## Sc₂Ru₃Al (space group Cmmm)
PBEsol+DMFT results
computed band gap: 0.00 eV

## K2NiF4-type C2S, +1% biaxial strain in the (100) plane
ωB97X results
computed band gap: 11.28 eV

## RuNi2Ge3 (space group P4/mmm)
hybrid DFT (HSE06) results
computed band gap: 0.00 eV

## CrB-type niobium monoboride, +4.5% biaxial strain in the (010) plane
optB86b-vdW results
computed band gap: 0.00 eV
measured: unstrained NbB (Cmcm): band gap = 0 eV (a metal, no gap)